r2SCAN meta-GGA predicts that NaNbN2 (sodium niobium nitride) in R-3m has a volume of 12 Å³ per atom. r2SCAN meta-GGA predicts that intermetallic LaPdZn in Pnma has a volume of 22 Å³ per atom. r2SCAN meta-GGA predicts that K2FeSe2 (potassium iron selenide) in Ibam has a volume of 29 Å³ per atom. r2SCAN meta-GGA predicts that Ca2ZrTeO6 in R3 has a volume of 14 Å³ per atom. In the lab, Na2MgSn (P63/mmc) shows a volume of 27.85 Å³/atom (293 K, diffraction). DFT (PBE) predicts that Na2MgSn in P63/mmc has a volume of 28 Å³ per atom. r2SCAN meta-GGA gives Mn2NbSn in F-43m a volume of 17 Å³ per atom. As measured, Ba2Ge (Pnma) has a volume of 38.42 Å³/atom (diffraction). r²SCAN+rVV10 predicts that Ba2Ge (barium germanide) in Fm-3m has a volume of 42 Å³ per atom. Experiment gives VMnAs (P4/nmm) a volume of 14.97 Å³/atom (diffraction). r2SCAN meta-GGA predicts that VMnAs (vanadium manganese arsenide) in Amm2 has a volume of 14 Å³ per atom. PBE0 predicts that MgB2O4 in P21/c has a volume of 9 Å³ per atom. r2SCAN meta-GGA predicts that Fe4CoNiAs6 in P21/m has a volume of 14 Å³ per atom. DFT (PBE) predicts that CuTa2O6 in Immm has a volume of 12 Å³ per atom. r2SCAN meta-GGA gives NaMgN in P63/mmc a volume of 14 Å³ per atom.